Computed values

| Compound | Space group | Case | Functional | Remark | Result | observed |
|---|---|---|---|---|---|---|
| trigonal Al1 In1 N3 Sc1 | P3m1, No. 156 | Sn_In defect, 1-in-4 replacement | DFT (LDA) | - | lattice constant a 3.089 Å; length of lattice vector c 7.592 Å; mean distance between the dopant and its 6 nearest neighbours 2.217 Å; lattice volume change on a per-atom basis -0.094 % | - |
| orthorhombic Ba1 O6 Pb1 Zr2 | Amm2, No. 38 | neutral V_O defect (6-fold site), supercell size: 30 atoms | DFT-PBEsol | - | mean outward relaxation of the nearest neighbours around the defect 0.111 Å; max. displacement of host atoms 0.393 Å | - |
| trigonal S1 Se2 Te1 Zr2 | P3m1, No. 156 | Ta_Zr defect (6-fold site), 1-in-8 replacement | DFT-PBEsol | doubtful: it includes the strain energy of another functional's geometry | substitution energy E_sub 1.5 eV | - |
| monoclinic Al3 As5 Ga1 In2 Sb1 | Cm, No. 8 | - | DFT-PBEsol | - | volume 26 Å^3/atom | - |
| InSbSeSTe | - | sheet | PBE+D3 | doubtful: it includes the strain energy of another functional's geometry | enthalpy of formation -0.3 eV per atom | - |
| trigonal S3 Se4 Ta2 Te1 W2 | P3m1, No. 156 | - | DFT (LDA) | doubtful: it includes the strain energy of another functional's geometry | E_mix (ref. W2Ta2S3Se5 and W2Ta2S3Te5, both P3m1) 8.918 meV atom⁻¹ | - |
| (1 0 1) tetragonal As2 Ba1 Cr2 surface | I4/mmm, No. 139 | slab thickness = 3.8 Å | DFT-PBEsol | not the ground state | average nearest-neighbor distance ⟨dNN⟩ 2.570 Å; slab thickness d between the centres of the outermost atoms 2.488 Å; minimum distance between any two atoms 2.411 Å | - |
| (11-20) rhombohedral Al1 N4 Sc3 surface | R-3m, No. 166 | slab thickness = 6.2 Å | DFT-r2SCAN | - | CBM depth below vacuum 2.3 eV | - |
| I1 P1 Zr1 | - | neutral Zr_I defect in a sheet, supercell size: 36 atoms | DFT-PBEsol | - | thickness between the outermost atoms 4.056 Å; mean outward relaxation of the nearest neighbours around the defect 0.282 Å; max. displacement of host atoms 0.942 Å | - |
| AlH3 | Pnnm | (010) surface, 3.7 Å film | DFT-PBEsol | - | computed minimum direct band gap 3.194 eV | bulk AlH3 (R-3c): optical gap 3.72 eV (powder, UV-vis diffuse reflectance absorption edge) |
| (0 1 0) orthorhombic C3 Nb1 Ta1 Ti1 surface | Imm2, No. 44 | slab thickness = 8.9 Å | rev-vdW-DF2 | - | work function φ 4.0 eV | - |
| trigonal Re2 W1 | P-3m1, No. 164 | neutral V_W defect, W-rich limit, 24-atom supercell | DFT-PBEsol | - | ΔEf 2.3 eV | - |
| Ge1 P3 Si2 | - | two-dimensional structure | DFT-HSE06 | - | IP 6.2 eV | - |
| hexagonal Nb1 Te4 W1 | P-6m2, No. 187 | neutral V_Te defect (next to 3 Nb), supercell size: 24 atoms | rev-vdW-DF2 | - | mean outward relaxation of the nearest neighbours around the defect 0.254 Å; max. displacement of host atoms 0.434 Å | - |
| trigonal Te2 Zr1 | P-3m1, No. 164 | two-dimensional structure, 2-layer-thick film | PBE+D3(BJ) | - | cleaving energy 0.6 J/m2 | - |
| (1 1 0) tetragonal La1 Mg1 Si1 surface | I4_1md, No. 109 | slab thickness = 6.1 Å | PET-OMat-S (machine-learned potential) | - | γ_surf 0.8 J/m2 | - |
| SnGe3S2Se2 | Pm | sheet, 1 layer | MACE-MPA-0 (machine-learned potential) | doubtful: it includes the strain energy of another functional's geometry | enthalpy of formation -0.3 eV per atom | - |
| (0 0 1) cubic Te surface | Pm-3m, No. 221 | slab thickness = 19.2 Å | DFT-PBEsol | doubtful: it includes the strain energy of another functional's geometry | γ_surf 0.3 J/m2 | - |
| (10-10) trigonal C1 Nb2 surface | P-3m1, No. 164 | slab thickness = 10.9 Å | revPBE | doubtful: it includes the strain energy of another functional's geometry | γ_surf 3.0 J/m2 | - |
| trigonal C4 N4 Ta3 V1 Zr4 | P3m1, No. 156 | - | DFT-PBE | doubtful | maximum site-projected spin moment 0.414 Bohr magnetons | - |
| tetragonal Al2 Hg1 Se4 | I4_1/amd, No. 141 | neutral Cu_i defect, supercell size: 28 atoms | PBE+D3(BJ) | - | computed largest energy gap near the Fermi level 0.271 eV; computed energy gap between occupied and unoccupied states 0.000 eV | - |
| (11-20) trigonal Ga1 N2 Sc1 surface | P3m1, No. 156 | slab thickness = 8.4 Å | DFT (LDA) | - | IP 4.4 eV | - |
| (11-20) hexagonal Hf1 N2 Zr1 surface | P-6m2, No. 187 | slab thickness = 9.4 Å | optB88-vdW | - | electronic density of states near the Fermi level (within about 0.2 eV) 0.503 states/eV per atom | - |
| (1 1 0) tetragonal C1 N1 Ti2 surface | P4/mmm, No. 123 | slab thickness = 10.7 Å | DFT-r2SCAN | - | γ_surf 1.6 J/m2 | - |